formula, symmetry, system, method, result, experimental value
Heusler AlCo₂Nb, "Fm-3m, No. 225", -1.5% [001] uniaxial strain, HSE06, average DOS within approximately ±0.2 eV of the Fermi level 0.160 states/eV per atom; spin polarisation in the vicinity of the Fermi level 67.63 %; maximum atom-resolved spin moment 1.349 Bohr magnetons, unstrained AlCo2Nb (Fm-3m): ordered moment = 0.67 μB (for Co)
manganese iron germanide (MnFeGe), "Pmmn, No. 59", -, LDA, average DOS within approximately ±0.2 eV of the Fermi level 0.693 states/eV per atom; spin polarisation in the vicinity of the Fermi level -38.74 %; maximum atom-resolved spin moment 2.708 Bohr magnetons, -
rock-salt CdO, -, -, PBEsol, average DOS within approximately ±0.2 eV of the Fermi level 0.227 states/eV per atom; Fermi velocity averaged over the Fermi surface 2.389 10⁵ m/s, -
ZrSnSe2Te2, P-3m1, -1.5% biaxial strain in the (0001) plane, v2-sregTM, average DOS within approximately ±0.2 eV of the Fermi level 0.287 states/eV per atom, -
TaAu₃ intermetallic, "Pmmn, No. 59", -, vdW-DF2, average DOS within approximately ±0.2 eV of the Fermi level 0.439 states/eV per atom, -
Ti₄FeAl₅ intermetallic, "P4/mmm, No. 123", in the Mn₄FeAl₅ lattice, PBEsol+SOC, average DOS within approximately ±0.2 eV of the Fermi level 0.821 states/eV per atom, -
In2PSb, P-4m2, at 4.5 GPa, r2SCAN+SOC, average DOS within approximately ±0.2 eV of the Fermi level 0.351 states/eV per atom; Fermi velocity averaged over the Fermi surface 10.57 10⁵ m/s, -
VCo₂Pb intermetallic, "I4/mmm, No. 139", in the VCo₂Ge lattice, WC, average DOS within approximately ±0.2 eV of the Fermi level 1.407 states/eV per atom; Fermi velocity averaged over the Fermi surface 1.485 10⁵ m/s; spin polarisation in the vicinity of the Fermi level 9.55 %; maximum atom-resolved spin moment 0.758 Bohr magnetons, -